First-principles data

We ran SevenNet-0 (machine-learned potential) on tetragonal TiNbO4 (titanium niobium oxide) [P-4m2] and found that its lowest optical phonon at the zone centre (negative if imaginary) is 48.13 cm⁻¹.

When trigonal Zr4Nb2C3N3 [P-3m1] (P-3m1 site ordering, fraction of unlike pairs = 33%) is calculated with PBEsol, the calculated band gap is 0.00 eV.

In experiments on ZrO2 (P21/c), the formation enthalpy is -263.1 kcal/mol (monoclinic, 298 K). We ran r2SCAN+rVV10 on monoclinic ZrO2 [P21/c] (remark: doubtful: it includes the strain energy of another functional's geometry) and found that its energy of formation is -3.86 eV per atom.

We ran PBEsol on rhombohedral Ge3Si3N8 [R-3m] (uniaxial [1-100] strain of +3.6%, laterally clamped) and found that its uniaxial stress, positive in tension is 19.31 GPa.

When La2RuAl8 [P4/mmm] is calculated with PBE, the density is 4.382 g/cm³, the mean distance to the nearest neighbour is 2.864 Å, the lattice constant a is 4.397 Å, the lattice constant c is 11.65 Å and the mean distance from the Ru site to its 8 nearest neighbours is 2.568 Å.

We ran rigid-ion Morse (force field) on trigonal MgZn3O4 (magnesium zinc oxide) [P3m1] (uniaxial strain ε = -2% along [0001]) and found that its volume is 11.7 Å³ per atom.

We ran GLLB-SC on Cs2AgBiCl6 double perovskite (biaxially strained by -3.6% in the (111) plane, cell otherwise fixed) and found that its mean electron mass is 0.38 electron masses.

We ran PBE+D3(BJ) on hexagonal Zr2S3Se [P-6m2] and found that its volume is 22.3 Å³ per atom.

When ZrTiO4 [Cmmm] (+0.5% biaxial strain in the (001) plane) is calculated with PBEsol, the hole mass (harmonic mean over directions) is 2.069 m_e, the energy relative to the unstrained cell is 0.507 meV/atom and the mean in-plane stress, positive in tension is 1.752 GPa.

When BeCd2PbSe4 [Pmm2] is calculated with PBEsol, the mean electron mass is 0.18 electron masses.

When Nb2O5 (H, P2/m) is measured, the highest zone-centre phonon is 995 cm⁻¹ (298 K). When monoclinic Nb2O5 (niobium oxide) [C2/m] is calculated with PET-OMat-S (machine-learned potential) (remark: without LO-TO splitting), the top optical phonon is 930 cm⁻¹.

When trigonal InGa2P3 (indium gallium phosphide) [P3m1] (in the unit cell of InGa2As3) is calculated with PET-OMAD-S (machine-learned potential), the bulk modulus is 42 GPa.

We ran PBE+U on Ni2Bi3O7 [Cmc21] and found that its lattice constant a is 19.76 Å, its lattice constant b is 5.761 Å and its lattice constant c is 5.788 Å.

In the lab, Ni4B3 (C2/c) shows a density of 7.43 g/cm³ (monoclinic, theoretical density) and a = 6.428, b = 4.88, c = 7.819 Å (crystal structure refinement, on the paper's own axes). When monoclinic Ni4B3 (nickel boride) [C2/c] is calculated with PBEsol, the density is 7.663 g/cm³, the mean distance to the nearest neighbour is 1.969 Å, the lattice constant a is 6.317 Å, the lattice constant b is 4.828 Å, the lattice constant c is 7.764 Å and the β of the conventional cell is 102.0 °.

When rhombohedral CuV3O7 (copper vanadium oxide) [R-3] is calculated with r2SCAN, the calculated gap between filled and empty bands at the mesh's k-points, which can be wider than the band gap (0 if under 0.1 eV) is 0.00 eV.

We ran PET-OMat-S (machine-learned potential) on CdHg4Se5 [I-4m2] and found that its volume is 30.6 Å³ per atom.

We ran HSE03 on a freestanding sheet of C (uniaxial strain εyy = +1%, y in-plane and ⊥ shortest lattice vector) (remark: doubtful) and found that its work function is 4.31 eV.

We ran r2SCAN on rhombohedral BiSbSe3 [R3m] (remark: doubtful: it includes the strain energy of another functional's geometry) and found that its energy of formation is -0.33 eV per atom.

We ran r2SCAN on trigonal Si7C [P3m1] and found that its energy of formation is 0.24 eV per atom.

We ran PBEsol on orthorhombic MgCd2Zn2Te5 (magnesium cadmium zinc telluride) [Imm2] and found that its longest distance from Mg to its first shell of neighbours is 2.778 Å.

We ran PBE on L10 AuCu [P4/mmm] (P = 1.5 GPa) and found that its density of states within about 0.2 eV of the Fermi level is 0.311 states/eV per atom, its Drude plasma energy (mean over directions) is 8.272 eV, its Drude plasma energy (in the basal plane) is 8.317 eV, its Drude plasma energy (along c) is 8.181 eV, its resistivity times mean free path, ρλ (mean over directions) is 8.289 10⁻¹⁶ Ω m² and its resistivity times mean free path, ρλ (in the basal plane) is 7.945 10⁻¹⁶ Ω m².

When orthorhombic SnZnO2 (tin zinc oxide) [Pmma] is calculated with HSE06, the calculated smallest direct gap is 0.679 eV.

We ran SevenNet-0 (machine-learned potential) on cubic Mn2RhCo intermetallic [Fm-3m] and found that its lowest optical phonon at the zone centre (negative if imaginary) is 114.5 cm⁻¹.

We ran MACE-MPA-0 (machine-learned potential) on trigonal Pt2NiCu3 intermetallic [P-3m1] and found that its lowest optical phonon at the zone centre (negative if imaginary) is 45.35 cm⁻¹.

We ran RPBE on ceria (CeO2) [Fm-3m] (strained +4.5% in shear between [110] and [001]) and found that its energy relative to the unstrained cell is 3.676 meV/atom and its shear stress is 1.855 GPa.

When In4Al2As5Sb [P1] is calculated with PBEsol (remark: doubtful: it relaxed to a cell whose proportions differ from the given one's by over 8%), the lowest optical phonon at the zone centre (negative if imaginary) is 26.07 cm⁻¹.

When monoclinic PdPtCl4 (palladium platinum chloride) [Pc] is calculated with PBEsol, the shear modulus (Hill average) is 4.49 GPa, the Young's modulus (Hill average) is 11.53 GPa, the Poisson's ratio (Hill average) is 0.285, the longitudinal speed of sound in a polycrystal is 1.714 km/s and the transverse speed of sound in a polycrystal is 0.940 km/s.

When tetragonal ZnBi2O6 (zinc bismuth oxide) [P42/mnm] (biaxially strained by +3% in the (001) plane, cell otherwise fixed) is calculated with PET-OMat-S (machine-learned potential), the energy relative to the unstrained cell is 16.68 meV/atom and the mean in-plane stress, positive in tension is 6.081 GPa.

When trigonal ZrTa intermetallic [P-3m1] is calculated with PBE, the volume is 20.7 Å³ per atom.

We ran LDA on cubic VMn2Si (vanadium manganese silicide) [Fm-3m] (remark: doubtful) and found that its volume is 10.7 Å³ per atom.

We ran SevenNet-l3i5 (machine-learned potential) on fluorite-type NiSi2 and found that its bulk modulus is 155 GPa.

We ran PET-OMat-S+D3(BJ) (machine-learned potential) on Ga2TeSe [P-6m2] (remark: without LO-TO splitting) and found that its top optical phonon is 288 cm⁻¹.